V₂PaFeO₈ [No. 8] by r2SCAN+U -> heat of formation -2.56 eV/atom
Fe₁₄WSi [No. 65] by r²SCAN -> heat of formation -0.01 eV/atom
antimony dioxide [No. 52] by r²SCAN -> heat of formation -1.49 eV/atom [measured: Sb2O4 (phase not stated): formation enthalpy -213 kcal/mol (298 K)]
RuTiSr₂O₆ [No. 123] by r²SCAN -> heat of formation -2.75 eV/atom
AlPdV₆ [No. 200] by r²SCAN -> heat of formation -0.18 eV/atom
Zr2NbSn [P4/mmm] by r²SCAN -> heat of formation -0.34 eV/atom
Ag2VF6 [P21/c] by r2SCAN+U -> heat of formation -2.24 eV/atom
Al₂Pt₃Sc₃ [No. 193] by r²SCAN -> heat of formation -1.17 eV/atom
Cu₃Pt₄Ni₂ [No. 12] by r²SCAN -> heat of formation -0.13 eV/atom
Ti₂KCl₆ [No. 12] by r2SCAN+U+rVV10 -> heat of formation -1.99 eV/atom
auric chloride [No. 14] by r2SCAN+rVV10 -> heat of formation -0.46 eV/atom [measured: formation enthalpy -28.3 kcal/mol (298 K)]
PdAsSe₃ [No. 11] by r2SCAN+rVV10 -> heat of formation -0.19 eV/atom
ScHoK₂S₄ [No. 10] by r²SCAN -> heat of formation -2.10 eV/atom
C₂H₂O₄·2H₂O [No. 14] by r2SCAN+rVV10 -> heat of formation -1.08 eV/atom [measured: formation enthalpy -1426 kJ/mol for C2H6O6, or -1.056 eV/atom (298 K, combustion calorimetry)]
W3NiP4 [Pm] by r²SCAN -> heat of formation -0.36 eV/atom
Co₂NbY₂ [No. 71] by r²SCAN -> heat of formation -0.04 eV/atom
RhMoTaTi [No. 216] by r²SCAN -> heat of formation -0.50 eV/atom
In₄CuBiSe₈ [No. 160] by r2SCAN+rVV10 -> heat of formation -0.56 eV/atom
MgLa₂SrN [No. 123] by r2SCAN+rVV10 -> heat of formation -0.61 eV/atom
XA-type CoFe₂Si by r²SCAN -> heat of formation -0.32 eV/atom
Y6Fe2Sb [Immm] by r²SCAN -> heat of formation -0.24 eV/atom
Sn₂ZnMg₃ [No. 72] by r²SCAN -> heat of formation -0.10 eV/atom
Au₃CaBa₅ [No. 10] by r²SCAN -> heat of formation -0.56 eV/atom
CdCaSbI [No. 166] by r2SCAN+rVV10 -> heat of formation -1.04 eV/atom
AlNiMg [No. 74] by r²SCAN -> heat of formation -0.38 eV/atom
praseodymium monobismuthide [No. 123] by r2SCAN+rVV10 -> heat of formation -0.96 eV/atom [measured: PrBi (NaCl type, Fm-3m): formation enthalpy -47.8 kcal/mol]
NpCd₂CaO₆ [No. 146] by r2SCAN+U -> heat of formation -2.41 eV/atom
AuRbBr₂Cl [No. 139] by r2SCAN+rVV10 -> heat of formation -1.06 eV/atom
PdCu6Au [P-6m2] by r²SCAN -> heat of formation -0.06 eV/atom
Np₃S₆H [No. 36] by r²SCAN -> heat of formation -1.63 eV/atom
InSr₆Ba₂ [No. 6] by r²SCAN -> heat of formation -0.12 eV/atom
AlZn₂PdIr₂Zr₃ [No. 38] by r²SCAN -> heat of formation -0.81 eV/atom